First-principles data

Task: estimate the DFT (PBEsol) result for KSbO2 [C2/c, No. 15].
Answer: mean bond length between the K site and its 6 nearest neighbours 2.831 angstrom

Task: estimate the DFT (PBE) result for NaCuF2 [P4/mmm, No. 123].
Answer: atomic volume 12.4 Å³/atom

Q: What does HSE06@PBE give for CsBiF6 [R-3, No. 148] (sheared by +3.6% between the [1-100] and [0001] axes)?
A: The computed smallest direct gap is 5.071 eV.

Q: What does PBE+U give for CaCoB3O7 [Cmme, No. 67]?
A: The E_form is -2.69 eV/atom.

Q: What does rev-vdW-DF2 give for a sheet of NbSnSe2Te2?
A: The computed Eg is 0.00 eV.

Task: estimate the GFN1-xTB (tight binding) result for InGaAlP3 [Imm2, No. 44] (remark: without LO-TO splitting).
Answer: highest Γ-point phonon frequency 380 1/cm

Task: estimate the PBE+rVV10L result for Mo4S5SeTe2 [Cm, No. 8].
Answer: computed Eg 0.66 eV

Task: estimate the HSE03 result for HfPtS2Se2 [P2/m, No. 10] (sheared by +2.25% between the [001] and [010] axes).
Answer: computed smallest direct gap 1.342 eV

Q: What does SevenNet-l3i5 (machine-learned potential) give for CoTl3 [P4_2/mnm, No. 136]?
A: The E_form is 0.26 eV/atom.

Task: estimate the DFT (PBEsol) result for LiFeHf2O6 [Amm2, No. 38] (remark: not the ground state).
Answer: maximum spin magnetic moment on a single atom 3.902 μ_B

Task: estimate the HSE06@PBE result for Ge2SiN4 [I-42d, No. 122] (-1.5% (100) biaxial strain).
Answer: computed smallest direct gap 4.296 eV

Q: What does DFT (PBEsol) give for Mg3CdZn2Te6 [P3m1, No. 156]?
A: The Debye temperature from elastic wave velocities is 183.9 K.

Task: estimate the DFT (PBEsol) result for cubic perovskite SrSnO3 (ε_[111] = -2%, uniaxial).
Answer: atomic volume 13.3 Å³/atom
When unstrained SrSnO3 (Pnma) is measured, the volume is 13.13 Å³/atom (diffraction).

Q: What does DFT-LDA give for DyCoSi [Pnma]?
A: The net magnetic moment μ is 1.63 Bohr magnetons per atom.

Task: estimate the PBEsol+D3(BJ) result for Ga2TeSe [P-6m2].
Answer: E_form -0.37 eV/atom

Task: estimate the DFT (PBE) result for PdAuSn8 [C222, No. 21].
Answer: density of states N(E) averaged over approximately EF ± 0.2 eV 0.422 states/eV per atom

Task: estimate the PET-OMat-S (machine-learned potential) result for pyrite-type PtSb2 (+3% (001) biaxial strain, out-of-plane dimension fixed).
Answer: E_strained − E_unstrained 29.67 meV atom⁻¹ and average of the two in-plane principal stresses (tension taken as positive) 6.209 GPa

Q: What does PBE+D3(BJ) give for MoReS2Se2 [Cm, No. 8] (+1% (100) biaxial strain)?
A: The density of states N(E) averaged over approximately EF ± 0.2 eV is 0.442 states/eV per atom, the E_strained − E_unstrained is 1.891 meV atom⁻¹ and the average of the two in-plane principal stresses (tension taken as positive) is 1.743 GPa.

Task: estimate the AM05 result for clausthalite (PbSe).
Answer: ν (Hill average) 0.256, longitudinal sound speed in the polycrystalline material 3.299 km s⁻¹, speed of sound (shear waves, polycrystal) 1.890 km s⁻¹ and Debye temperature from elastic wave velocities 204.1 K
Experiment gives it a Poisson's ratio of 0.27 (polycrystal, PECS sintered), a longitudinal speed of sound of 3200 m/s (300 K, ultrasonic pulse-echo), a transverse speed of sound of 1750 m/s (300 K, ultrasonic pulse-echo) and a Debye temperature of 144 K.

Q: What does PBE0 give for InVO4 [I4_1/a, No. 88]?
A: The computed smallest direct gap is 3.999 eV.

Q: What does DFT (PBEsol) give for SrMnBi2 [I-4m2, No. 119] (ε_[110] = +2.25%, uniaxial)?
A: The net magnetic moment μ is 0.00 Bohr magnetons per atom.

Q: What does DFT (PBE) give for YSc2InN4 [P4/mmm, No. 123]?
A: The E_form is -1.24 eV/atom.

Q: What does PET-OMat-S (machine-learned potential) give for Co3Ni3Sn4S4 [Cm]?
A: The GH is 43.35 GPa and the isotropic Young's modulus in the Voigt–Reuss–Hill (VRH) scheme is 111.1 GPa.

Q: What does r2SCAN meta-GGA give for K2CrVF10 [Pmc21]?
A: The net magnetic moment μ is 0.21 Bohr magnetons per atom.